First-principles data

Experiment gives CuAlO2 (R-3m) at ambient pressure a volume of 10.04 Å³/atom (diffraction). According to MACE-MPA-0 (machine-learned potential), copper aluminum oxide (CuAlO$_2$) (P3m1) (at a pressure of 4 GPa) has a mean atomic volume of 11.2 Å3/atom.
In the lab, TaVO5 (Pnma) shows a volume of 16.19 Å³/atom (diffraction). At the PET-OMat-S (machine-learned potential) level, tantalum vanadium oxide (TaVO$_5$) (Cmcm) shows a mean atomic volume of 16.7 Å3/atom.
At the PET-OMAD-S (machine-learned potential) level, zinc-blende GeC (F-43m) shows a mean atomic volume of 11.9 Å3/atom.
Experimentally, unstrained SnAu5 (R32) has a volume of 17.88 Å³/atom (diffraction). According to DFT-LDA, ζ′-SnAu$_5$ ((10$\bar{1}$0) biaxial strain, ε = +1.6%) has a mean atomic volume of 17.6 Å3/atom.
According to PET-OMat-S (machine-learned potential), SnSi$_5$C$_6$ (P3m1) ((0001) biaxial strain, ε = +1.5%) has a mean atomic volume of 11.7 Å3/atom.
In the lab, Ca3GeO (Pm-3m) shows a volume of 21.14 Å³/atom (diffraction). At the DFT (PBEsol) level, cubic antiperovskite Ca$_3$GeO (Pm$\bar{3}$m) shows a mean atomic volume of 20.5 Å3/atom.
At the PBE+D3(BJ) level, Ga4SeS3 (P3m1) (-2.4% uniaxial strain along [1-100]) shows a mean atomic volume of 22.2 Å3/atom.
At the DFT (PBEsol) level, FeCo2 (R3m) (-3% biaxial strain in the (10-10) plane) shows a mean atomic volume of 10.6 Å3/atom.